crystal, space group, system, method, remark, result, measured
tetragonal AgAu2, "I4/mmm, no. 139", same cell size and shape as Au2In, DFT (PBEsol), -, mean distance to the nearest neighbour 2.817 Å; mean distance from the Ag site to its 10 nearest neighbours 2.917 Å, -
tetragonal tantalum monoarsenide (TaAs), "I41md, no. 109", -, SOGGA11, -, volume 18 Å³/atom, -
trigonal Pb3S4Se2Sn3, "P3m1, no. 156", +2% strain applied along the [0001] axis, LAK, doubtful: it relaxed to a cell whose proportions differ from the given one's by over 8%, volume 30 Å³/atom, -
tetragonal Au2Nb, "I4/mmm, no. 139", -, BEEF-vdW, -, volume 18 Å³/atom, Au2Nb (P6/mmm): volume = 16.89 Å³/atom (diffraction)
cubic antiperovskite Sr3GeO, Pm-3m, on the lattice of Sr3SnO, BEEF-vdW, without LO-TO splitting, highest zone-center phonon frequency 239 cm-1, -
orthorhombic cobalt digermanide (CoGe2), "Pnnm, no. 58", same cell size and shape as IrGe2, GAM, -, net magnetic moment 0.3 μB/atom, -
La4N3, I4/mmm, -, r²SCAN+SOC, -, density of states within about 0.2 eV of the Fermi level 0.382 states/eV per atom, -
monoclinic BeCd2S2Se2Zn, "Pm, no. 6", -, AM05+U, -, mean electron effective mass 0.16 m_e, -